BEEF-vdW run on rhombohedral WSSe (space group R3m) finished: theoretical smallest direct gap = 1.683 eV [lab value: WSSe (alloy, P63/mmc): optical gap 1.77 eV (1 layer, micro-photoluminescence peak)]
r²SCAN+D3(BJ) run on SiSTe (space group R-3m), -0.75% biaxial strain in the (0001) plane finished: strain normal to the (0001) plane = 0.361 %
DFT (PBEsol) run on hexagonal Ti2RuAgAl2 (space group P-6m2) finished: lowest optical phonon at the zone centre (negative if imaginary) = 38.91 cm⁻¹
DFT (PBEsol) run on tetragonal ZrTiCuIn (space group P4mm) finished: density of states within about 0.2 eV of the Fermi level = 0.860 states/eV per atom, shear modulus (Hill average) = 46.85 GPa, Young's modulus (Hill average) = 124.2 GPa, elastic constant C11 = 164.1 GPa, elastic constant C12 = 80.41 GPa, elastic constant C13 = 106.4 GPa
HSE06 hybrid DFT run on rhombohedral TaTiCN (space group R3m) finished: density of states within about 0.2 eV of the Fermi level = 0.277 states/eV per atom, mean Fermi velocity = 7.874 10⁵ m/s
PET-OMat-S (machine-learned potential) run on PbZn3S2Se2 (space group Cmm2) finished: formation energy = -0.58 eV/atom
HSE06 hybrid DFT run on FeSi-type RuGe, -1% axial strain in the [110] direction finished: theoretical smallest direct gap = 0.715 eV [lab value: unstrained RuGe (B20 cubic, P213): band gap 0.15 eV (ceramic, electrical resistivity)]
DFT (PBEsol) run on hexagonal LaCu2Ga3 (space group P6/mmm), under biaxial strain of +0.8% in the (10-10) plane finished: volume = 17.1 Å³/atom